Computed values

Calculations on Ba4AsSe3 (space group Pm-3m) with rMS-RPBEl yield an electronic DOS in a window of about ±0.2 eV centered on the Fermi energy of 0.599 states/eV per atom. With DFT-r2SCAN, we obtain for Co4Pd3Ni (space group Immm) a density of 10.16 g/cm³, an avg. NN distance rNN of 2.522 Å, a lattice constant a of 3.643 Å, a unit-cell edge length b of 3.769 Å, a cell parameter along the c axis of 14.61 Å and a mean bond length between the Pd site and its 12 nearest neighbours of 2.625 Å. With DFT-r2SCAN, we obtain for Sc4ZrN5 (space group I4/m) (lattice fixed to that of Y4ZrN5) an electronic DOS in a window of about ±0.2 eV centered on the Fermi energy of 0.181 states/eV per atom, a modulus of rigidity (Hill average) of 86.27 GPa, a Young's modulus (Voigt–Reuss–Hill average) of 192.1 GPa, an elastic stiffness coefficient c11 of 169.9 GPa, an elastic stiffness coefficient c12 of 18.44 GPa and an elastic stiffness coefficient c13 of 56.88 GPa. With MACE-MPA-0 (machine-learned potential), we obtain for Ba3In2Se6 (space group I4/mmm) a formation energy from the elements of -1.31 eV per atom. With DFT-PBEsol, we obtain for TiTaCr (space group Imma) an electronic DOS in a window of about ±0.2 eV centered on the Fermi energy of 0.899 states/eV per atom, a modulus of rigidity (Hill average) of 64.11 GPa, a Young's modulus (Voigt–Reuss–Hill average) of 173.5 GPa, a Poisson's ratio νH in the Hill approximation of 0.353, an isotropic aggregate VP of 5.195 km s⁻¹ and a transverse acoustic velocity vT in polycrystalline form of 2.478 km s⁻¹. Calculations on C14H14Cl2N2OZn (space group P-1) with HSE06+D3 yield a lattice constant a of 7.832 Å, a unit-cell edge length b of 9.095 Å, a cell parameter along the c axis of 10.43 Å, a density of 1.633 g/cm³ and an avg. NN distance rNN of 1.233 Å. Experimentally, it has a = 7.981, b = 16.462, c = 19.508 Å (single crystal, 293 K, single-crystal X-ray diffraction, on the paper's own axes). With DFT-HSE06, we obtain for Ba2GaNbO6 (space group P4/mmm) (-1.6% [100] uniaxial strain) a calculated E_gap of 2.10 eV. Calculations on PbGe3Te4 (space group R3m) (at 1 GPa) with DFT-PBEsol yield an average volume per atom of 28.0 Å³/atom. Calculations on zirconium(IV) nitride (space group R-3m) with DFT (LDA) yield a calculated E_gap of 0.99 eV. When Zr3N4 (cubic (c-Zr3N4), I-43d) is measured, the band gap is 1.6 eV. With DFT (LDA), we obtain for Mn2PtIn3 (space group P4/mmm) (lattice fixed to that of Mn2NiIn3) a calculated E_gap of 0.00 eV. With DFT-r2SCAN, we obtain for Cu7In (space group Fm-3m) a formation energy from the elements of 0.04 eV per atom. With DFT-r2SCAN, we obtain for Hf2Zr2Se7Te (space group Cm) (at 3 GPa) a calculated E_gap of 0.00 eV. Calculations on Hf3TaS2Te5Se (space group Pm) with MS-B86bl yield an electronic DOS in a window of about ±0.4 eV centered on the Fermi energy of 0.381 states/eV per atom. Calculations on YCo2Si2 (space group I4/mmm) (at 5 GPa) with vdW-DF-C09 yield an average volume per atom of 14.0 Å³/atom. Calculations on In2Ga2AsSb3 (space group R-3m) (-2.25% axial strain along [0001] at fixed cross-section) with DFT-r2SCAN yield a ΔE vs. the undeformed cell of 3.276 meV per atom and a uniaxial normal stress (compression negative) of -1.922 GPa. With SCAN+rVV10, we obtain for C3Si2 (space group Imma) an electronic DOS in a window of about ±0.2 eV centered on the Fermi energy of 0.104 states/eV per atom. Calculations on HfNiSi3 (space group Cmmm) with DFT-HSE06 yield a frequency of the lowest Γ-point optical mode (negative values denote imaginary frequencies) of 52.50 cm⁻¹. Calculations on La2Fe17 (space group R-3m) (+2% (0001) biaxial strain) with DFT-PBEsol (remark: doubtful: the average over energy may be far from the value at the Fermi level itself, and can even change the other way) yield an electronic DOS in a window of about ±0.4 eV centered on the Fermi energy of 1.384 states/eV per atom. Calculations on La6CoSn2 (space group P-62m) with PET-OMat-S (machine-learned potential) yield a formation energy from the elements of -0.45 eV per atom. Calculations on LiNaSO4 (space group I-4) with DFT-PBEsol yield an effective mass of electrons of 0.61 m_0. Calculations on Pb3CdTe4 (space group R-3m) (-1.2% (0001) biaxial strain) with DFT-r2SCAN yield a harmonic mean of the directional hole effective masses of 0.258 m_0, a ΔE vs. the undeformed cell of 2.012 meV per atom and a mean in-plane normal stress in the tension-positive convention of -0.814 GPa. Calculations on Sr3Sc2O6 (space group I4/mmm) ([100], [001] shear strain component = +6.75%) with RS-DDH yield a calculated E_gap of 4.78 eV. With HSE06+D3(BJ), we obtain for C7H10O5 (space group P2_1) (at 1.5 GPa) an average volume per atom of 8.1 Å³/atom. Experiment gives C7H10O5 (P21) at ambient pressure a volume of 8.64 Å³/atom (293 K, diffraction). With DFT-PBEsol, we obtain for Al4B3P7 (space group Imm2) a formation energy from the elements of -0.31 eV per atom. With DFT-PBEsol, we obtain for Zr3Ni2Si3Ge (space group Cm) an average volume per atom of 15.3 Å³/atom. Calculations on C7H6FN3O4S2 (space group P1) (+1.2% (001) biaxial strain) with r2SCAN+D3(BJ) (remark: doubtful) yield an effective mass of electrons of 6.16 m_0. Calculations on Hg4CdS3Se2 (space group R3m) (lattice fixed to that of Pb4CdS3Se2) with DFT-HSE06 yield a calculated E_gap of 0.63 eV. Calculations on Hf3ZrO8 (space group Amm2) (+1% (001) biaxial strain) with DFT-PBEsol yield a calculated E_gap of 4.17 eV. With DFT-PBEsol, we obtain for TiIr2Ga (space group I4/mmm) an average volume per atom of 14.1 Å³/atom. With DFT-PBEsol, we obtain for Fe3Pd2Ni (space group Imma) a magnetic moment per atom of 1.62 μ_B/atom. With r2SCAN+rVV10+SOC, we obtain for SiH3F2NOS (space group P-1) (at 0.5 GPa) (remark: doubtful) a harmonic mean of the directional hole effective masses of 4.283 m_0. Calculations on LaCoGe (space group P4/nmm) (-1.5% (001) biaxial strain) with DFT-PBEsol yield a lattice constant a of 4.068 Å, a cell parameter along the c axis of 7.101 Å, a density of 7.644 g/cm³, an avg. NN distance rNN of 2.588 Å, a shortest center-to-vertex distance in the Co coordination polyhedron of 2.380 Å and a largest Co–ligand distance in the first coordination shell of 2.380 Å. Experimentally, unstrained LaCoGe (P4/nmm) has a = 4.194, c = 7.028 Å (diffraction).